First-principles data

TPSS run on GaAlO3 (Cm) finished: calculated band gap Eg = 3.29 eV [experiment: GaAlO3 (alloy, R-3c): band gap 6.45 eV (film, XPS energy-loss onset)]
PBE run on VNiSi (F-43m), (110) facet, film 3.9 angstroms in thickness finished: electron work function = 4.38 eV
revPBE run on TiO2 (Fd-3m), Ge substituting for Ti, 1 in 8 (remark: doubtful: it includes the strain energy of another functional's geometry) finished: substitution energy E_sub = 4.42 eV
PBEsol run on Fe3Co2Al (P4/mmm) (remark: without LO-TO splitting) finished: highest phonon wavenumber at q = 0 (without LO–TO splitting) = 335 cm^-1
SevenNet-l3i5 (machine-learned potential) run on Ge7C (P-43m), N replacing C, 1 out of 4 finished: substitution energy E_sub = -0.88 eV
PW91 run on TiSiC2 (P3m1), (11-20) facet, film 9.7 angstroms in thickness finished: CBM depth below vacuum = 3.33 eV
PBE run on MnP-type nickel monosilicide, (001) facet, film 11.2 angstroms in thickness finished: average distance from each atom to its closest neighbor = 2.284 Å, vertical distance between the film's topmost and bottommost nuclei = 9.881 Å, minimum atomic pair distance r_min = 2.256 Å
HSE06@PBE run on alpha-tungsten(VI) oxide (P4/ncc) finished: calculated band gap Eg = 2.62 eV [experiment: WO3 (phase not stated): band gap 2.8 eV (indirect, approximate)]
rev-vdW-DF2 run on epsilon-iron monosilicide, (001) facet, film 11.2 angstroms in thickness (remark: doubtful: the average over energy may be far from the value at the Fermi level itself, and can even change the other way) finished: mean density of states in a window of roughly ±0.2 eV centred on EF = 1.159 states/eV per atom
r²SCAN run on PdAu3 (I4/mmm), (100) facet, film 6.1 angstroms in thickness finished: mean density of states in a window of roughly ±0.2 eV centred on EF = 0.331 states/eV per atom
LDA (VWN) run on NbTa3Si4 (Pmm2) finished: mean density of states in a window of roughly ±0.4 eV centred on EF = 0.423 states/eV per atom
PBEsol run on Y2Sc2InN5 (I4/mmm), C replacing N (next to 5 Sc and 1 Y), with 20% carbon (remark: doubtful) finished: net spin magnetic moment per cell = 0.418 Bohr magnetons, highest spin magnetic moment among all atomic sites = 0.206 Bohr magnetons
PBE run on TiVI6 (P-31m), neutral I vacancy, supercell size: 24 atoms finished: mean density of states in a window of roughly ±0.4 eV centred on EF = 0.671 states/eV per atom, spin polarization near the Fermi level = 50.64 %, net spin magnetic moment per cell = 7.988 Bohr magnetons, highest spin magnetic moment among all atomic sites = 2.434 Bohr magnetons
PBEsol run on CsCNS (Pnma), (100) facet, film 12.3 angstroms in thickness finished: ionisation energy = 5.57 eV
PBEsol run on NdYTa2O8 (P2) finished: calculated band gap Eg = 0.56 eV
rVV10 run on alpha-molybdenum trichloride (C2/m), Se replacing Cl (site 1 of 2), 1 out of 24 finished: net spin magnetic moment per cell = 1 Bohr magnetons, highest spin magnetic moment among all atomic sites = 1.287 Bohr magnetons
rVV10 run on MoSeTe (R3m), 2D form, layer number N = 1 (remark: doubtful: it includes the strain energy of another functional's geometry) finished: ΔEf = -0.22 eV atom⁻¹
MACE-MPA-0 (machine-learned potential) run on ordered GaTe0.125Se0.875 (P3m1), neutral Se vacancy (site 5 of 7), pure-element reservoirs, 48-atom supercell (remark: doubtful: it includes the strain energy of another functional's geometry) finished: defect formation energy = 2.55 eV
SevenNet-0 (machine-learned potential) run on ordered In0.5Al0.5Sb (I-42d), Sn replacing Sb, 1 out of 16 finished: substitution energy E_sub = 0.55 eV
PBE run on Co4Mn3WP4 (Pm) finished: calculated band gap Eg = 0.00 eV
PBE+D3(BJ) run on ordered Hf0.5Zr0.5STe0.5Se0.5 (Pm), Sb replacing S (site 4 of 4), 1 out of 8 finished: unit-cell parameter a = 6.432 Å, lattice parameter b = 3.716 Å, c-axis lattice parameter = 12.44 Å, mean distance between the dopant and its 3 nearest neighbours = 2.916 Å, atomic volume change ΔΩ/Ω0 = 0.118 %
PET-OMat-S (machine-learned potential) run on Mg2BeCd2Te5 (R3m), (11-20) surface, 4.5 Å film finished: surface energy γ = 0.17 J m⁻²
r²SCAN run on Pt3Ni5Si8 (Pm) finished: mean density of states in a window of roughly ±0.4 eV centred on EF = 0.287 states/eV per atom
PBEsol run on Nb2CN (R-3m), (11-20) surface, 9.4 Å film finished: average distance from each atom to its closest neighbor = 2.103 Å, vertical distance between the film's topmost and bottommost nuclei = 7.804 Å, minimum atomic pair distance r_min = 2.036 Å